Computed values

Calculations on BaCaW2O8 (I-4) with PET-OMat-S (machine-learned potential) yield a shear modulus (Hill average) of 24.19 GPa, a Young's modulus (Hill average) of 64.12 GPa, a highest zone-centre vibration of the computed cell of 867.6 cm⁻¹, an energy of mixing from CaWO4 and BaWO4 in the I41/a structure of 34.97 meV/atom, a Poisson's ratio (Hill average) of 0.325 and a longitudinal speed of sound in a polycrystal of 3.965 km/s.
With AM05, we obtain for a tin dopant on an arsenic site (SnAs) in Al2SbAs (P-4m2) (sublattice concentration 1/8) (remark: doubtful: it includes the strain energy of another functional's geometry) a substitution energy of 1.7 eV.
With PBE0@PBE, we obtain for Ta2O5 (010) (Cmmm) (6.5 Å slab) a theoretical band gap of 4.5 eV. When bulk Ta2O5 (phase not stated) is measured, the band gap is 3.9 eV.
With PBE+D3(BJ), we obtain for a neutral N vacancy (site 3 of 8) in GaAlN2 (Pm) (32-atom cell) (remark: doubtful) a theoretical widest gap near the Fermi level of 2.423 eV.
Calculations on Ga2AlNAs2 (100) (I-4m2) (7.6 Å slab) with r²SCAN yield an ionization potential of 4.9 eV.
With GGA-PBEsol, we obtain for Ta3CN2 (010) (Ama2) (13.5 Å slab) a density of states within about 0.2 eV of the Fermi level of 0.370 states/eV per atom.
With GGA-PBE, we obtain for rock-salt RbH (remark: doubtful: it includes the strain energy of another functional's geometry) an energy of formation of -0.2 eV per atom. Experiment gives it a formation enthalpy of -52.3 kJ/mol, or -0.271 eV/atom (powder, tabulated standard enthalpy of formation).
With HSE06@PBE, we obtain for a 2D sheet of HfSn3S4Se4 (Pm) (2-layer stack) a theoretical band gap of 1.0 eV.
Calculations on the (010) surface of CsGaSe3 (P21/c) (19.2 Å film) with PBE0@PBE yield a theoretical smallest direct gap of 3.583 eV. Measurements on bulk CsGaSe3 (monoclinic, one-dimensional chains with diselenide units, P21/c) find a band gap of 2.17 eV (powder, UV/vis diffuse reflectance).
With r²SCAN, we obtain for Zr2Ir (101) (I4/mcm) (6.4 Å slab) a work function of 3.8 eV.
Calculations on SrCaTiRuO6 (Pmmm) with GGA-PBEsol (remark: doubtful: the cell and its end members may not have kept one structure) yield an energy of mixing from Sr2TiRuO6 and Ca2TiRuO6 in the P4/mmm structure of 0.501 meV/atom.
With PET-OMat-S+D3(BJ) (machine-learned potential), we obtain for a neutral sulfur monovacancy (VS) (site 1 of 2) in InS (R3m) (28-site supercell, μ_S at the S-rich limit) a defect formation energy of 2.4 eV.